{"compound": "tellurium", "space_group": "Pm-3m, cubic", "method": "PBEsol", "volume [Å³ per atom]": 31.3, "observed": "Te (P3221): volume = 33.77 Å³/atom (diffraction)"}
{"compound": "CsRbK2BeAs2", "space_group": "R3m, rhombohedral", "method": "HISS", "longitudinal speed of sound in a polycrystal [km/s]": 2.779, "transverse speed of sound in a polycrystal [km/s]": 1.293, "elastic Debye temperature [K]": 128.8}
{"compound": "Cu2Ga2Se3S", "space_group": "C2", "system": "at 4 GPa", "method": "PBEsol", "lowest optical phonon at the zone centre (negative if imaginary) [cm⁻¹]": 58.50}
{"compound": "Ba2TlNbO6", "space_group": "I4/m, tetragonal", "method": "HSE06", "formation energy [eV per atom]": -2.41}
{"compound": "KAlTe2", "space_group": "I4/mcm, tetragonal", "method": "r2SCAN", "highest zone-centre vibration of the computed cell [cm⁻¹]": 343.3}
{"compound": "La2NbAsO8", "space_group": "I-4m2, tetragonal", "system": "under biaxial strain of +1% in the (100) plane", "method": "MACE-MPA-0 (machine-learned potential)", "energy relative to the unstrained cell [meV/atom]": 2.450, "mean in-plane stress, positive in tension [GPa]": 2.362}
{"compound": "MgSc3O", "space_group": "Pm-3m, cubic", "method": "PBEsol", "lowest optical phonon at the zone centre (negative if imaginary) [cm⁻¹]": 200.7}
{"compound": "AcInTe2", "space_group": "P21/m", "method": "PBEsol", "static dielectric constant": 27.2}
{"compound": "3C-gallium phosphide", "method": "AFQMC", "bulk modulus [GPa]": 96, "observed": "bulk modulus = 87.5 GPa (zinc blende, single crystal, single-crystal XRD in diamond anvil cell)"}
{"compound": "NiIr3", "space_group": "Pm-3m, cubic", "method": "PBEsol", "remark": "doubtful", "magnetic moment [μB per atom]": 0.36}
{"compound": "Rb2ZnGeSe4", "space_group": "I-42m, tetragonal", "system": "under biaxial strain of -3% in the (100) plane", "method": "LDA", "energy relative to the unstrained cell [meV/atom]": 11.30, "mean in-plane stress, positive in tension [GPa]": -2.387}
{"compound": "AlWN3", "space_group": "Ama2, orthorhombic", "method": "GW (G0W0@HSE06)", "theoretical smallest direct gap [eV]": 3.397}
{"compound": "wurtzite boron phosphide", "space_group": "P63mc, hexagonal", "system": "uniaxial strain ε = -3.6% along [0001]", "method": "LDA", "energy relative to the unstrained cell [meV/atom]": 23.43, "uniaxial stress, positive in tension [GPa]": -18.87}
{"compound": "CsKNaAs", "space_group": "P-3m1, trigonal", "method": "MACE-MPA-0 (machine-learned potential)", "elastic constant C44 [GPa]": 5.97, "Poisson's ratio (Hill average)": 0.227, "longitudinal speed of sound in a polycrystal [km/s]": 2.480, "transverse speed of sound in a polycrystal [km/s]": 1.474, "elastic Debye temperature [K]": 144.1}
{"compound": "Ba2BiInS5", "space_group": "Cmc21", "method": "PBEsol", "mean electronic relative permittivity": 7.221, "long-wavelength refractive index (mean over directions)": 2.687}
{"compound": "HfWO4", "space_group": "Cmmm", "method": "HSE06", "remark": "doubtful: it includes the strain energy of another functional's geometry", "formation energy [eV per atom]": -2.45}
{"compound": "AlB2-type calcium disilicide", "space_group": "P6/mmm, hexagonal", "system": "P = 10 GPa", "method": "MACE-MPA-0 (machine-learned potential)", "volume [Å³ per atom]": 18.0, "observed": "CaSi2 (P-3m1) at ambient pressure: volume = 22.25 Å³/atom (diffraction)"}
{"compound": "lithium thiogallate", "space_group": "I-42d, tetragonal", "method": "r2SCAN+rVV10", "hole mass (harmonic mean over directions) [m_e]": 0.611}
{"compound": "Cd2Zn4SeS5", "space_group": "P1, triclinic", "system": "uniaxial strain ε = +1% along [001]", "method": "PBEsol", "theoretical smallest direct gap [eV]": 1.422}
{"compound": "Zr2Cu2GaAl", "space_group": "P-6m2", "method": "PBEsol", "volume [Å³ per atom]": 16.3}
{"compound": "antimony selenobromide", "space_group": "R3m, rhombohedral", "method": "DD-r2SCANH", "theoretical smallest direct gap [eV]": 1.451}
{"compound": "AlB2N2P", "space_group": "I-4m2, tetragonal", "method": "vdW-DF2", "remark": "without LO-TO splitting", "highest zone-center phonon [cm⁻¹]": 905}
{"compound": "Sc4AlN5", "space_group": "Immm", "method": "PET-OMAD-S (machine-learned potential)", "shear modulus (Hill average) [GPa]": 159.2, "Young's modulus (Hill average) [GPa]": 381.3, "Poisson's ratio (Hill average)": 0.197, "longitudinal speed of sound in a polycrystal [km/s]": 9.874, "transverse speed of sound in a polycrystal [km/s]": 6.064, "elastic Debye temperature [K]": 906.6}
{"compound": "ordered ZnSe0.25Te0.75", "space_group": "R-3m, rhombohedral", "method": "HSE06", "theoretical band gap [eV]": 0.00}
{"compound": "WRuCoPd", "space_group": "Pmmm, orthorhombic", "method": "HSE06", "lowest optical phonon at the zone centre (negative if imaginary) [cm⁻¹]": 96.72}
{"compound": "AgIn2", "space_group": "Fm-3m", "system": "on the lattice of CuIn2", "method": "LAK", "density of states within about 0.2 eV of the Fermi level [states/eV per atom]": 0.320, "mean Fermi velocity [10⁵ m/s]": 13.44}
{"compound": "B19 WIr", "space_group": "Pmma, orthorhombic", "system": "under biaxial strain of -0.75% in the (100) plane", "method": "PET-OMat-S (machine-learned potential)", "remark": "without LO-TO splitting", "highest zone-center phonon [cm⁻¹]": 185}
{"compound": "Ba4HfSnO8", "space_group": "Cmmm, orthorhombic", "method": "mBEEF", "theoretical band gap [eV]": 4.24}
{"compound": "Hf3TaAl2C2", "space_group": "P3m1, trigonal", "method": "PET-MAD-S 1.6 (machine-learned potential)", "lowest optical phonon at the zone centre (negative if imaginary) [cm⁻¹]": 58.54}
{"compound": "CoCu3", "space_group": "R-3m, rhombohedral", "system": "constrained to the CoPt3 lattice", "method": "r2SCAN", "remark": "without LO-TO splitting", "highest zone-center phonon [cm⁻¹]": 150}
{"compound": "InGaAl4N6", "space_group": "P3m1, trigonal", "method": "r2SCAN", "remark": "doubtful", "lattice thermal conductivity along the c axis at 300 K [W/(m K)]": 38.43}
{"compound": "BaCa2Sb2", "space_group": "P-3m1, trigonal", "method": "PBEsol", "hole mass (harmonic mean over directions) [m_e]": 0.486, "shear modulus (Hill average) [GPa]": 17.67, "Young's modulus (Hill average) [GPa]": 44.82, "elastic constant C11 [GPa]": 56.09, "elastic constant C12 [GPa]": 25.67}